Calculated properties

| Compound | Space group | System | Method | Remark | Atomic volume [Å³ per atom] | measured |
|---|---|---|---|---|---|---|
| NiSi | C2/c, #15 | - | DFT (r2SCAN) | - | 11.1 | NiSi (Pnma): volume = 12.09 Å³/atom (diffraction) |
| Mo3Se2S2 | C2/m | - | PET-OMat-S (machine-learned potential) | - | 17.7 | - |
| In4N2PAs | P3m1, #156 | - | MS-PBEl | - | 21.3 | - |
| Cu4CoNb | F-43m, #216 | - | MS1 | doubtful: a missing or small moment may come from starting with too little spin, or none | 12.1 | - |
| MoNb3N2 | P3m1, #156 | - | r2SCAN+rVV10 | - | 13.3 | - |
| Pd7Rh2 | Fmmm, #69 | - | DFT (r2SCAN) | doubtful | 14.8 | - |
| Mn8V3Ti | P-4m2, #115 | - | PET-OMat-S (machine-learned potential) | - | 12.0 | - |
| K2NiF4-type MnK2F4 | - | - | DFT (r2SCAN) | - | 16.3 | - |
| CaCu3Te4 | P-43m, #215 | - | DFT-LDA | - | 23.7 | - |
| LiNaB2C2 | P-6m2, #187 | +2% axial strain in the [0001] direction | DFT (r2SCAN) | - | 8.7 | - |
| TiMo2Se6 | P-31m, #162 | - | r2SCAN+rVV10 | - | 20.9 | - |
| C26H10F2N4S2 | P-1 | at 4 GPa | rVV10 | doubtful: the cell isn't fully relaxed | 9.5 | C26H10F2N4S2 (P-1) at ambient pressure: volume = 11.63 Å³/atom (298 K, diffraction) |
| ilmenite NiTiO3 | R-3 | at 12 GPa | SevenNet-0 (machine-learned potential) | - | 9.6 | NiTiO3 (R-3) at ambient pressure: volume = 10.08 Å³/atom (diffraction) |
| Cu3PSSe3 | Cm, #8 | - | DFT (r2SCAN) | - | 19.6 | - |
| ordered In0.75Ga0.25P | R-3m, #166 | pressurized to 6 GPa | BEEF-vdW | - | 19.1 | - |
| Ag5NO4Se | P4/nmm, #129 | - | mBEEF | - | 15.3 | - |
| TiZrPb2O6 | P4/mmm, #123 | - | SevenNet-0 (machine-learned potential) | - | 13.8 | - |
| Al2Cu4NiTi | Pmmm, #47 | - | hybrid DFT (HSE06) | - | 12.9 | - |
| CF4 | C2/c, #15 | - | rVV10 | - | 12.6 | volume = 13.28 Å³/atom (diffraction) |
| La2Zr2S7 | Fd-3m | - | SevenNet-0 (machine-learned potential) | - | 25.0 | - |
| NbMn2Ga | Fm-3m | spins ferromagnetic | DFT (r2SCAN) | doubtful | 15.0 | - |
| Zr5TaRu8Ga2 | P2/m | +0.8% biaxial strain in the (100) plane | SevenNet-l3i5 (machine-learned potential) | - | 16.7 | - |
| Ni4Sc8CdLi3 | I4/mmm, #139 | - | DFT (PBEsol) | - | 18.2 | - |
| Ti3VSi2N2 | P-3m1 | - | PET-OMat-S (machine-learned potential) | - | 12.1 | - |